Computed values

In the lab, AgCd (Pm-3m) shows a volume of 18.46 Å³/atom (diffraction). Calculations on AgCd (No. 187) with GGA-PBEsol yield a volume of 18 Å³/atom.
Calculations on Ba₂TiSnO₆ (No. 123) (+3% [001] uniaxial strain) with GGA-PBE yield a volume of 14 Å³/atom.
With GGA-PBEsol, we obtain for LaScTa2O8 (Cm) a volume of 13 Å³/atom.
Calculations on ordered Ga₀.₇₅Al₀.₂₅P₀.₅Sb₀.₅ (No. 25) with PET-OMAD-S (machine-learned potential) yield a volume of 24 Å³/atom.
Calculations on CoNiGeSi (Pmm2) (+1.6% uniaxial strain along [001]) with GGA-PBE (remark: doubtful: it relaxed to a cell whose proportions differ from the given one's by over 8%) yield a volume of 12 Å³/atom.
Measurements on Si3N4 (P63/m) find a volume of 10.39 Å³/atom (150 K, diffraction). Calculations on beta-Si₃N₄ (No. 176) with PET-MAD-S 1.6 (machine-learned potential) yield a volume of 10 Å³/atom.
Measurements on NbSnS2 (P63/mmc) at ambient pressure find a volume of 20.78 Å³/atom (diffraction). Calculations on NbSnS₂ (No. 194) (at p = 3 GPa) with r²SCAN yield a volume of 20 Å³/atom.
With r²SCAN, we obtain for ordered In₀.₇₅Ga₀.₂₅Se (No. 121) (-1.5% [001] uniaxial strain) a volume of 27 Å³/atom.